Q: What does DFT-r2SCAN give for Hf₃AlN₂ (P6₃/mmc, no. 194)?
A: The calculated VBM–CBM gap is 0.00 eV.

Q: What does DFT-HSE06 give for ferroelectric LiTaO3 (R3c)?
A: The calculated VBM–CBM gap is 5.38 eV.
As measured, it has a band gap of 4.7 eV.

Q: What does DFT-r2SCAN give for Ga₃Zn₃Hf (P4/mmm, no. 123)?
A: The calculated VBM–CBM gap is 0.00 eV.

Task: estimate the G0W0 with spin-orbit coupling result for Te₁₇Se₁₂ (P1, no. 1).
Answer: calculated VBM–CBM gap 0.95 eV

Task: estimate the DFT-HSE06 result for Ba3SrMg2Si4O14 (Cm).
Answer: calculated VBM–CBM gap 6.28 eV

Q: What does DFT-HSE06 give for Hf₂CN₄ (P3̄m1, no. 164)?
A: The calculated VBM–CBM gap is 3.55 eV.

Q: What does DFT-HSE06 give for TaMgLaCaO₆ (P2₁, no. 4)?
A: The calculated VBM–CBM gap is 6.02 eV.

Task: estimate the DFT-r2SCAN result for L21 AlTiCo₂.
Answer: calculated VBM–CBM gap 0.00 eV

Q: What does DFT-HSE06 give for GaCa₂SbN₄ (Pmn2₁, no. 31)?
A: The calculated VBM–CBM gap is 2.10 eV.

Task: estimate the DFT-r2SCAN result for Ga₄CoTh (Cmcm, no. 63).
Answer: calculated VBM–CBM gap 0.00 eV
When Ga4CoTh (Cmcm) is measured, the band gap is 0 eV (metallic, no gap).

Q: What does DFT-HSE06 give for monoclinic TaBiBa₂O₆?
A: The calculated VBM–CBM gap is 3.54 eV.
Measurements on TaBiBa2O6 (R-3) find a band gap of 3.2 eV (film, 40 nm, optical absorption).

Task: estimate the DFT-HSE06 result for CdMgGe₂As₄ (I4̄, no. 82).
Answer: calculated VBM–CBM gap 1.11 eV

Q: What does DFT-HSE06 give for CaBaGe (Pnma, no. 62)?
A: The calculated VBM–CBM gap is 0.66 eV.

Task: estimate the DFT-r2SCAN result for monoclinic lithium metaborate.
Answer: calculated VBM–CBM gap 6.26 eV
In experiments on LiBO2 (P21/c), the optical gap is 7.56 eV (vacuum-UV transmission cutoff).

Q: What does DFT-HSE06 give for BaSi₆ON₈ (Imm2, no. 44)?
A: The calculated VBM–CBM gap is 5.62 eV.

Task: estimate the DFT-HSE06 result for Li3AlH6 (R-3).
Answer: calculated VBM–CBM gap 4.70 eV

Q: What does DFT-HSE06 give for arsenic (I4̄3m, no. 217)?
A: The calculated VBM–CBM gap is 2.80 eV.
Experiment gives As (grey amorphous) a band gap of 1.2 eV (300 K).

Q: What does DFT-HSE06 give for Ba₂MgC₃O₉ (P31c, no. 159)?
A: The calculated VBM–CBM gap is 5.92 eV.

Task: estimate the DFT-HSE06 result for MnK₂S₂ (Ibam, no. 72).
Answer: calculated VBM–CBM gap 3.55 eV

Task: estimate the r2SCAN+rVV10 result for Li(NH3)BH4 (Pnma).
Answer: calculated VBM–CBM gap 6.28 eV

Q: What does an optimally tuned hybrid with spin-orbit coupling give for Ag2InGaTe4 (I-4)?
A: The calculated VBM–CBM gap is 1.10 eV.
In experiments on AgGa0.5In0.5Te2 (alloy, I-42d), the band gap is 1.16 eV (film, 295 K, optical absorption edge).

Q: What does DFT-HSE06 give for MnCdS₂ (P3m1, no. 156)?
A: The calculated VBM–CBM gap is 2.84 eV.
When Mn0.5Cd0.5S (alloy) is measured, the optical gap is 2.24 eV (powder, direct-gap plot, (αhν)^2, diffuse reflectance Tauc plot).

Task: estimate the DFT-HSE06 result for ordered Sn₀.₅Ge₀.₅O₂ (Cmmm, no. 65).
Answer: calculated VBM–CBM gap 2.97 eV

Q: What does DD-RSH-CAM with spin-orbit coupling give for delta-strontium metasilicate?
A: The calculated VBM–CBM gap is 8.55 eV.

Q: What does GW (G₀W₀@HSE06) give for Sc₂Sr₂O₅ (Ima2, no. 46)?
A: The calculated VBM–CBM gap is 5.73 eV.

Q: What does DFT-HSE06 give for monoclinic arsenic selenide (P2₁/c, no. 14)?
A: The calculated VBM–CBM gap is 2.00 eV.
Experiment gives it a band gap of 1.8 eV.

Q: What does r2SCAN+rVV10 give for Cu₃K₃P₂ (R3̄m, no. 166)?
A: The calculated VBM–CBM gap is 1.39 eV.

Task: estimate the HSE06 with spin-orbit coupling result for RaPd3P2 (C2/m).
Answer: calculated VBM–CBM gap 0.00 eV

Task: estimate the GW (G₀W₀@HSE06) result for HgBaS₂ (Pmc2₁, no. 26).
Answer: calculated VBM–CBM gap 2.43 eV

Task: estimate the DFT-HSE06 result for Ru₂GdBa₃O₉ (P6₃/mmc, no. 194).
Answer: calculated VBM–CBM gap 1.42 eV

Task: estimate the DFT-r2SCAN result for orthorhombic NaClO4 (Cmcm).
Answer: calculated VBM–CBM gap 6.63 eV

Q: What does DFT-r2SCAN give for AlTaFe₂ (P4/mmm, no. 123)?
A: The calculated VBM–CBM gap is 0.00 eV.